- intermetallic Cr$_2$FePt$_9$ (P4/mmm): PET-OMat-S (machine-learned potential) incompressibility 183 GPa
- C$_{20}$H$_{10}$N$_2$ (P$\bar{1}$), pressurized to 2 GPa: r2SCAN+D3(BJ) V/N 9 Å³ per atom; vs experiment: C20H10N2 (P-1) at ambient pressure: volume 10.24 Å³/atom (100 K, diffraction)
- Sn$_3$NbSSe$_7$ (P3m1): rVV10 minimum optical phonon frequency ω$_{min}$ at the Γ point (imaginary modes negative) 16.49 cm-1
- Ag$_3$AsO$_3$ (R3c), (0001) biaxial strain, ε = +1.5%: AM05 electron effective mass m* 1.17 m_0
- intermetallic Ba$_2$IrNiZn$_6$ (R$\bar{3}$m), +2% uniaxial strain parallel to [1$\bar{1}$00]: PET-OMat-S (machine-learned potential) applied uniaxial stress (σ > 0 for tension) 0.736 GPa
- CrAl3 (I4/mmm): HSE (remark: not the ground state) total magnetic moment per atom 0.7 Bohr magnetons per atom
- RbCs5As2 (P3m1): GGA-PBEsol second-order elastic constant C$_{33}$ 27.57 GPa, second-order elastic constant C$_{44}$ 3.14 GPa, Hill-averaged Poisson ratio 0.362, polycrystalline longitudinal elastic wave velocity v$_l$ 1.933 km s⁻¹, polycrystalline transverse sound velocity 0.899 km s⁻¹, θ$_D$^el 84.20 K
- intermetallic Re$_3$Pt$_{12}$Cu (P4/mmm), shear strain of +4.5% between the [001] and [100] directions: r2SCAN+SOC mean density of states in a window of roughly ±0.4 eV centred on E$_F$ 1.043 states/eV per atom
- Ge2Sb2Se5 (P-3m1), +0.5% uniaxial strain along [1-100]: rev-vdW-DF2 mean lateral strain ε$_{lat}$ -0.147 %
- intermetallic TiIrCuIn (F$\bar{4}$3m): r²SCAN V/N 16 Å³ per atom
- zinc-blende CdSe (F-43m), +0.8% biaxial strain in the (110) plane: PET-OMAD-S (machine-learned potential) V/N 28 Å³ per atom; vs experiment: unstrained CdSe (P63mc): volume 28.05 Å³/atom (diffraction)
- intermetallic Ti$_4$InGa (C2/m): TM (remark: doubtful: it includes the strain energy of another functional's geometry) formation energy per atom -0.3 eV/atom
- Pd6SbTe2 (I4mm), at 2.5 GPa: HSE V/N 19 Å³ per atom
- C$_{34}$H$_{26}$ (P$\bar{1}$): r2SCAN+D3(BJ) (remark: doubtful: the cell isn't fully relaxed) calculated energy gap 1.8 eV
- intermetallic TaPt$_2$Pd (Pmmn): MN12-L mean density of states in a window of roughly ±0.2 eV centred on E$_F$ 0.404 states/eV per atom
- HfTaW2Ge2 (P4mm): HSE V/N 17 Å³ per atom
- NbMoTe4 (Amm2), +0.8% uniaxial strain along [100]: HSE mean density of states in a window of roughly ±0.2 eV centred on E$_F$ 0.373 states/eV per atom
- alpha-ThSi2-type LaSi$_2$: GGA-PBEsol minimum optical phonon frequency ω$_{min}$ at the Γ point (imaginary modes negative) 112.5 cm-1
- intermetallic CrPt$_6$Pb (P4/mmm): MACE-MPA-0 (machine-learned potential) Voigt–Reuss–Hill shear modulus 51.29 GPa, E$_{Hill}$ 141.8 GPa, second-order elastic constant C$_{11}$ 262.8 GPa, second-order elastic constant C$_{12}$ 172.7 GPa, second-order elastic constant C$_{13}$ 171.2 GPa, second-order elastic constant C$_{33}$ 254.3 GPa
- Sn$_3$Ge$_2$Si$_7$ (Cm): GGA-PBEsol V/N 24 Å³ per atom
- CaLaPd2Pb2 (P-3m1): MACE-MPA-0 (machine-learned potential) Voigt–Reuss–Hill shear modulus 19.24 GPa, E$_{Hill}$ 51.45 GPa, second-order elastic constant C$_{11}$ 101.4 GPa, second-order elastic constant C$_{12}$ 72.95 GPa, second-order elastic constant C$_{13}$ 29.50 GPa, second-order elastic constant C$_{33}$ 55.44 GPa
- bismuth thallium iron oxide (BiTl$_2$FeO$_6$) (P1), up-up-down spin configuration: HSE calculated energy gap 1.7 eV
- K2ZrPoO6 (Fm-3m): DSH calculated energy gap 3.1 eV
- cerium yttrium rhodium phosphide (CeY$_3$Rh$_4$P$_4$) (C2), (001) biaxial strain, ε = -1%: r2SCAN+rVV10 (remark: doubtful: the average over energy may be far from the value at the Fermi level itself, and can even change the other way) mean density of states in a window of roughly ±0.4 eV centred on E$_F$ 0.825 states/eV per atom